| compound | space group | case | method | result | measured |
|---|---|---|---|---|---|
| Sc5InAlN7 | Cm, #8 | (001) biaxial strain, ε = -1.6% | r2SCAN | a-axis length 13.58 Å; lattice constant b 3.120 Å; c 7.800 Å; ρ_calc 5.032 g/cm^3; mean nearest-neighbor separation 2.168 Å; shortest center-to-vertex distance in the Al coordination polyhedron 2.131 Å | - |
| CuAgIn5Sn | P4mm, #99 | - | r2SCAN | a-axis length 3.190 Å; c 17.89 Å; ρ_calc 7.880 g/cm^3; mean nearest-neighbor separation 2.993 Å; shortest center-to-vertex distance in the Cu coordination polyhedron 2.823 Å; distance from copper to the furthest atom in its first coordination sphere 2.826 Å | - |
| AgNbS3 | R3c, #161 | [1-100] axis strained uniaxially by +1.2% | PBEsol | a-axis length 6.385 Å; c 16.86 Å; ρ_calc 5.021 g/cm^3; mean nearest-neighbor separation 2.360 Å; shortest center-to-vertex distance in the Nb coordination polyhedron 2.315 Å; distance from niobium to the furthest atom in its first coordination sphere 2.634 Å | - |
| Ta5TiC3Si3 | Cm, #8 | (001) biaxial strain, ε = -2.25% | PBEsol | a-axis length 18.92 Å; lattice constant b 3.058 Å; c 5.664 Å; ρ_calc 11.13 g/cm^3; mean nearest-neighbor separation 2.222 Å; shortest center-to-vertex distance in the C coordination polyhedron 2.063 Å | - |
| TaVO5 | P2/m, #10 | - | PBEsol | a-axis length 3.823 Å; lattice constant b 3.659 Å; c 12.51 Å; ρ_calc 5.931 g/cm^3; mean nearest-neighbor separation 1.825 Å; lattice parameter β (conventional cell) 93.61 ° | - |
| CdZnSn2O6 | R3, #146 | ordered R3 structure with 46% unlike-atom pairs | PBEsol | a-axis length 5.406 Å; c 14.39 Å; ρ_calc 6.993 g/cm^3; mean nearest-neighbor separation 2.061 Å | - |
| wurtzite CdTe | P63mc, #186 | [0001] axis strained uniaxially by -1.5% | PBE | a-axis length 4.695 Å; c 7.551 Å; ρ_calc 5.529 g/cm^3; mean nearest-neighbor separation 2.856 Å; shortest center-to-vertex distance in the Te coordination polyhedron 2.856 Å; distance from tellurium to the furthest atom in its first coordination sphere 2.862 Å | unstrained CdTe (P63mc): a = 4.57, c = 7.47 Å; unstrained CdTe (wurtzite, P63mc): density = 5.9 g/cm³ (300 K) |
| HfZrO4 | Pc, #7 | [001] axis strained uniaxially by +1.5% | PBEsol | a-axis length 5.105 Å; lattice constant b 5.154 Å; c 5.349 Å; ρ_calc 7.992 g/cm^3; mean nearest-neighbor separation 2.071 Å; shortest center-to-vertex distance in the Hf coordination polyhedron 2.032 Å | - |
| PtPd2Ni3Si3 | Amm2, #38 | (010) biaxial strain, ε = +0.8% | PBE | a-axis length 3.536 Å; lattice constant b 10.53 Å; c 6.238 Å; ρ_calc 9.557 g/cm^3; mean nearest-neighbor separation 2.371 Å; shortest center-to-vertex distance in the Si coordination polyhedron 2.323 Å | - |
| Cu3SSe2 | P3m1, #156 | - | PBE | a-axis length 3.923 Å; c 17.30 Å; ρ_calc 5.481 g/cm^3; mean nearest-neighbor separation 2.335 Å | - |
| CuZn | R-3m, #166 | (0001) biaxial strain, ε = +1.5% | PBEsol | a-axis length 2.659 Å; c 12.36 Å; ρ_calc 8.487 g/cm^3; mean nearest-neighbor separation 2.569 Å; shortest center-to-vertex distance in the Zn coordination polyhedron 2.569 Å; distance from zinc to the furthest atom in its first coordination sphere 2.659 Å | unstrained CuZn (zhanghengite, Pm-3m): density = 8.32 g/cm³ (calculated from X-ray cell) |
| Zn7S5Se2 | I-4m2, #119 | - | PBEsol | a-axis length 3.848 Å; c 38.02 Å; ρ_calc 4.577 g/cm^3; mean nearest-neighbor separation 2.343 Å | - |
| GaAl3N4 | Pm, #6 | (010) biaxial strain, ε = -1% | PBEsol | a-axis length 4.993 Å; lattice constant b 3.151 Å; c 5.364 Å; ρ_calc 4.066 g/cm^3; mean nearest-neighbor separation 1.888 Å; shortest center-to-vertex distance in the N coordination polyhedron 1.871 Å | - |
| Ga2Al2N2AsP | P2, #3 | (001) biaxial strain, ε = +0.5% | r2SCAN | a-axis length 5.008 Å; lattice constant b 5.011 Å; c 4.995 Å; ρ_calc 4.336 g/cm^3; mean nearest-neighbor separation 2.086 Å; shortest center-to-vertex distance in the P coordination polyhedron 2.301 Å | - |
| MgZnO2 | P3m1 | +1% biaxial strain in the (11-20) plane | PBEsol | a-axis length 3.283 Å; c 5.182 Å; ρ_calc 4.220 g/cm^3; mean nearest-neighbor separation 1.978 Å; shortest center-to-vertex distance in the O coordination polyhedron 1.969 Å; distance from oxygen to the furthest atom in its first coordination sphere 1.996 Å | - |
| Hf3Zr3N4 | Cm, #8 | [001] axis strained uniaxially by -2% | PBEsol | a-axis length 15.75 Å; lattice constant b 3.229 Å; c 5.450 Å; ρ_calc 10.46 g/cm^3; mean nearest-neighbor separation 2.234 Å; shortest center-to-vertex distance in the Zr coordination polyhedron 2.256 Å | - |
| Pb2SrIrO6 | Fm-3m, #225 | at p = 6 GPa | PBEsol | a-axis length 8.284 Å; ρ_calc 9.233 g/cm^3; mean nearest-neighbor separation 2.123 Å; shortest center-to-vertex distance in the Sr coordination polyhedron 2.272 Å; distance from strontium to the furthest atom in its first coordination sphere 2.272 Å; volume change -4.385 % | - |
| CaCdZn | Ima2, #46 | (001) biaxial strain, ε = -1.5% | PBE | a-axis length 4.712 Å; lattice constant b 7.896 Å; c 7.629 Å; ρ_calc 5.098 g/cm^3; mean nearest-neighbor separation 2.844 Å; shortest center-to-vertex distance in the Cd coordination polyhedron 2.737 Å | - |
| BaSrTi2O6 | Pmm2, #25 | [001] axis strained uniaxially by +1.6% | r2SCAN | a-axis length 3.923 Å; lattice constant b 5.621 Å; c 5.716 Å; ρ_calc 5.489 g/cm^3; mean nearest-neighbor separation 2.068 Å; shortest center-to-vertex distance in the O coordination polyhedron 1.873 Å | - |
| Fe3C | Cmcm | at 6 GPa | PBE | a-axis length 2.657 Å; lattice constant b 8.233 Å; c 6.691 Å; ρ_calc 8.147 g/cm^3; mean nearest-neighbor separation 1.979 Å; average distance from the Fe site to its 2 nearest neighbors 1.980 Å | Fe3C (Pnma) at ambient pressure: density = 7.69 g/cm³ (X-ray) |
| Fe2Co3Ni3 | Pmmm, #47 | - | PBEsol | a-axis length 3.486 Å; lattice constant b 3.509 Å; c 6.931 Å; ρ_calc 9.101 g/cm^3; mean nearest-neighbor separation 2.451 Å | - |
| InGa2AlSe6 | R3 | +2.4% biaxial strain in the (0001) plane | PBEsol | a-axis length 6.730 Å; c 17.36 Å; ρ_calc 5.524 g/cm^3; mean nearest-neighbor separation 2.585 Å; shortest center-to-vertex distance in the Se coordination polyhedron 2.562 Å; distance from selenium to the furthest atom in its first coordination sphere 2.820 Å | - |
| RbCdGeAs2 | P-1, #2 | - | PBE | a-axis length 8.520 Å; lattice constant b 8.706 Å; c 8.914 Å; ρ_calc 4.753 g/cm^3; mean nearest-neighbor separation 2.726 Å; shortest center-to-vertex distance in the Cd coordination polyhedron 2.674 Å | a = 8.269, b = 8.452, c = 8.735 Å (single crystal, 173 K, single-crystal X-ray diffraction, on the paper's own axes) |
| PtSi5C5Sn | P3m1 | +0.8% uniaxial strain along [1-100] | PBEsol | a-axis length 3.181 Å; c 17.01 Å; ρ_calc 5.758 g/cm^3; mean nearest-neighbor separation 1.933 Å; shortest center-to-vertex distance in the C coordination polyhedron 1.841 Å; distance from carbon to the furthest atom in its first coordination sphere 2.170 Å | - |